{"compound": "MgAg2SiSe4", "space_group": "I-42m", "method": "PBEsol", "lattice constant a [Å]": 5.784, "lattice constant c [Å]": 11.77, "density [g/cm³]": 4.924, "mean distance to the nearest neighbour [Å]": 2.413}
{"compound": "Ni2Mo3O8", "space_group": "P63mc", "method": "r²SCAN", "remark": "doubtful: a label or description may not fit the structure that was computed", "lattice constant a [Å]": 5.755, "lattice constant c [Å]": 10.12, "density [g/cm³]": 6.101, "mean distance to the nearest neighbour [Å]": 1.955, "shortest distance from Mo to its first shell of neighbours [Å]": 1.999, "longest distance from Mo to its first shell of neighbours [Å]": 2.068, "experimental value": "a = 5.757, c = 9.88 Å (300 K, powder diffraction)"}
{"compound": "In2AlAs3", "space_group": "#44", "method": "r²SCAN", "lattice constant a [Å]": 4.211, "lattice constant b [Å]": 12.63, "lattice constant c [Å]": 5.960, "density [g/cm³]": 5.042, "mean distance to the nearest neighbour [Å]": 2.518}
{"compound": "Ba3SrV2O8", "space_group": "Amm2", "method": "r²SCAN", "lattice constant a [Å]": 5.596, "lattice constant b [Å]": 5.557, "lattice constant c [Å]": 13.10, "density [g/cm³]": 5.949, "mean distance to the nearest neighbour [Å]": 2.157}
{"compound": "V3CP", "space_group": "Cmcm", "system": "-1% biaxial strain in the (001) plane", "method": "r²SCAN", "lattice constant a [Å]": 3.080, "lattice constant b [Å]": 9.532, "lattice constant c [Å]": 7.544, "density [g/cm³]": 5.873, "mean distance to the nearest neighbour [Å]": 2.080, "shortest distance from V to its first shell of neighbours [Å]": 1.975}
{"compound": "hexagonal chromium disilicide", "system": "uniaxial [0001] strain of -0.5%", "method": "r²SCAN", "lattice constant a [Å]": 4.371, "lattice constant c [Å]": 6.285, "density [g/cm³]": 5.182, "mean distance to the nearest neighbour [Å]": 2.445, "shortest distance from Cr to its first shell of neighbours [Å]": 2.447, "longest distance from Cr to its first shell of neighbours [Å]": 2.527, "experimental value": "unstrained CrSi2 (C40, P6222): a = 4.42, c = 6.35 Å; unstrained CrSi2 (P6222): density 4.94 g/cm³"}
{"compound": "ZnN4H8Cl2", "space_group": "#12", "method": "HSE06", "lattice constant a [Å]": 8.981, "lattice constant b [Å]": 8.141, "lattice constant c [Å]": 4.154, "density [g/cm³]": 2.259, "mean distance to the nearest neighbour [Å]": 1.280, "β of the conventional cell [°]": 104.1, "experimental value": "a = 8.99, b = 7.92, c = 4.13 Å (diffraction, on the paper's own axes)"}
{"compound": "GeF4", "space_group": "C2/c", "method": "r2SCAN+D3(BJ)", "remark": "doubtful", "lattice constant a [Å]": 8.944, "lattice constant b [Å]": 4.270, "lattice constant c [Å]": 8.189}
{"compound": "Sn2CdS3", "space_group": "#139", "system": "ordered variant in I4/mmm", "method": "r²SCAN", "lattice constant a [Å]": 4.075, "lattice constant c [Å]": 17.16, "density [g/cm³]": 5.197, "mean distance to the nearest neighbour [Å]": 2.645}
{"compound": "Cs3NbO4", "space_group": "Imm2", "method": "HSE06", "lattice constant a [Å]": 6.657, "lattice constant b [Å]": 9.160, "lattice constant c [Å]": 7.064, "density [g/cm³]": 4.284, "mean distance to the nearest neighbour [Å]": 2.212, "shortest distance from Cs to its first shell of neighbours [Å]": 2.787}
{"compound": "PrVOSe2", "space_group": "#12", "system": "under biaxial strain of -1.5% in the (001) plane", "method": "PBEsol", "lattice constant a [Å]": 11.19, "lattice constant b [Å]": 3.744, "lattice constant c [Å]": 8.317, "density [g/cm³]": 6.974, "mean distance to the nearest neighbour [Å]": 2.298, "shortest distance from V to its first shell of neighbours [Å]": 1.946}
{"compound": "Cs2H2Te", "space_group": "C2/c", "method": "HSE06", "lattice constant a [Å]": 11.11, "lattice constant b [Å]": 6.302, "lattice constant c [Å]": 10.98, "density [g/cm³]": 3.650, "mean distance to the nearest neighbour [Å]": 2.535, "β of the conventional cell [°]": 110.7}
{"compound": "InAl4PAs4", "space_group": "#160", "method": "r²SCAN", "lattice constant a [Å]": 4.041, "lattice constant c [Å]": 49.64, "density [g/cm³]": 3.927, "mean distance to the nearest neighbour [Å]": 2.447}
{"compound": "Fe3CoPdNi", "space_group": "#156", "method": "PBEsol", "lattice constant a [Å]": 4.024, "lattice constant c [Å]": 4.997, "density [g/cm³]": 9.280, "mean distance to the nearest neighbour [Å]": 2.403}
{"compound": "YFeGa", "space_group": "#129", "system": "under biaxial strain of -2% in the (110) plane", "method": "r²SCAN", "lattice constant a [Å]": 4.227, "lattice constant c [Å]": 6.125, "density [g/cm³]": 6.510, "mean distance to the nearest neighbour [Å]": 2.544, "shortest distance from Ga to its first shell of neighbours [Å]": 2.413, "longest distance from Ga to its first shell of neighbours [Å]": 2.413}
{"compound": "titanium carbide (TiC)", "space_group": "#194", "system": "pressurized to 4 GPa", "method": "r²SCAN", "lattice constant a [Å]": 3.025, "lattice constant c [Å]": 5.343, "density [g/cm³]": 4.696, "mean distance to the nearest neighbour [Å]": 2.199, "shortest distance from C to its first shell of neighbours [Å]": 2.199, "longest distance from C to its first shell of neighbours [Å]": 2.199, "experimental value": "TiC (Fm-3m) at ambient pressure: density 4.92 g/cm³ (298 K); TiC (hexagonal martensite, P63/mmc) at ambient pressure: a = 3.06 Å (deformation-induced martensite)"}